Calculated properties

Task: estimate the GGA-PBEsol result for the AgAlCd2O4(100) surface in I-42m, no. 121 (12.6 Å thick).
Answer: ionization potential 6.75 eV

Task: estimate the HISS result for the Ge2HfO6Ti(11-20) surface in R3m, no. 160 (8.4 Å thick).
Answer: electron affinity χ 2.39 eV

Task: estimate the r²SCAN result for Cd substituting for Ag (CdAg) (site 1 of 2) in AgBa2 in P31m, no. 157 (site fraction 1/9).
Answer: substitution energy -0.27 eV

Task: estimate the HSE12 result for AsBi2In6Ti15 in Fmmm, no. 69.
Answer: calculated band gap 0.00 eV

Task: estimate the GGA-PBEsol result for a neutral Rb monovacancy (VRb) (site 2 of 2) in Po3Rb2 in Cc, no. 9 (30-atom supercell, Rb-rich conditions).
Answer: E_form 2.39 eV

Q: What does optPBE-vdW give for a (010) film of SrTa2O6 (about 8 Å thick (on the ordered crystal's own axes))?
A: The ionization potential is 6.62 eV.

Task: estimate the OFR2 result for Zn substituting for Al (ZnAl) in AlNbNi2 in P63/mmc, no. 194 (site fraction 1/8) (remark: doubtful: it includes the strain energy of another functional's geometry).
Answer: substitution energy 0.88 eV

Q: What does GFN1-xTB (tight binding) give for C5Ge3 in Cm, no. 8?
A: The average volume per atom is 10.5 Å³/atom.

Q: What does LDA give for the BaGe2NiRu(100) surface in I-4m2, no. 119 (8.1 Å thick) (remark: doubtful: it includes the strain energy of another functional's geometry)?
A: The γ_surf is 1.27 J/m2.

Q: What does r²SCAN give for the Co3Ni3W2(10-10) surface in R32, no. 155 (3.9 Å thick)?
A: The γ_surf is 2.53 J/m2.

Task: estimate the HSE06 result for P substituting for Se (PSe) in stannite copper zinc germanium selenide in I-42m, no. 121 (site fraction 1/16) (remark: doubtful: the k-mesh, or the interpolation on it, may be too coarse).
Answer: substitution energy 1.32 eV

Task: estimate the HSE06 result for AuSbSe3Sr in P21/m, no. 11.
Answer: density of states N(E) averaged over approximately E_F ± 0.4 eV 0.066 states/eV per atom

Task: estimate the BEEF-vdW result for In5Sn in R32.
Answer: density of states N(E) averaged over approximately E_F ± 0.2 eV 0.498 states/eV per atom

Q: What does BEEF-vdW give for a neutral Zn monovacancy (VZn) (site 1 of 3) in LaZn4 in Cmcm, no. 63 (30-atom simulation cell)?
A: The density of states N(E) averaged over approximately E_F ± 0.4 eV is 0.668 states/eV per atom.

Task: estimate the GGA-PBEsol result for delta-Al3Ni2 in P-3m1.
Answer: average volume per atom 13.5 Å³/atom

Task: estimate the r2SCAN+SOC result for the (100) surface of VMo4 in C2/m (12.6 Å film).
Answer: γ_surf 3.09 J/m2

Q: What does r²SCAN give for the Al6FeSi2(10-10) surface in P-62m, no. 189 (5.8 Å thick)?
A: The average nearest-neighbor distance is 2.498 angstrom, the film thickness measured between the outermost atomic centers is 4.107 angstrom and the minimum atomic pair distance r_min is 2.453 angstrom.

Q: What does GGA-PBEsol give for a neutral Pt vacancy (next to 3 Al and 6 U) in UPtAl in P-62m (27-atom cell, from the pure elements)?
A: The E_form is 2.52 eV.

Task: estimate the GGA-PBEsol result for a neutral O interstitial defect (O_{i}) in Ga2RuV5 in P-4m2, no. 115 (32-atom simulation cell).
Answer: density of states N(E) averaged over approximately E_F ± 0.4 eV 0.875 states/eV per atom

Task: estimate the RS-DDH result for Ni substituting for Si (NiSi) in magnesium orthosilicate in P-3m1, no. 164 (site fraction 1/6) (remark: doubtful).
Answer: calculated largest energy gap near the Fermi level 3.495 eV
In experiments on undoped Mg2SiO4 (Pnma), the optical gap is 8.4 eV (optical absorption and reflectivity).

Q: What does r²SCAN give for Ga6Sn in P4/nbm, no. 125?
A: The cell parameter a is 5.832 angstrom, the lattice constant c is 8.063 angstrom, the crystal density is 6.504 g/cm^3, the average nearest-neighbor distance is 2.698 angstrom and the minimum atomic pair distance r_min is 2.550 angstrom.

Q: What does MS1 give for Co substituting for Li (CoLi) in Ca2LiNTe in P4/mmm, no. 123 (site fraction 1/6)?
A: The total spin moment per cell is 2.035 μB and the largest atomic spin magnetic moment is 1.822 μB.

Task: estimate the HISS+SOC result for the AsGa4InSb4(100) surface in Imm2, no. 44 (4.3 Å thick).
Answer: ionization potential 5.50 eV

Q: What does r²SCAN give for Ni substituting for Mn (NiMn) (site 1 of 2) in CMn2ScSi2Y in Cm, no. 8 (site fraction 1/8)?
A: The density of states N(E) averaged over approximately E_F ± 0.4 eV is 0.494 states/eV per atom, the spin polarization around the Fermi energy is -3.95 %, the total spin moment per cell is 10.69 μB and the largest atomic spin magnetic moment is 1.927 μB.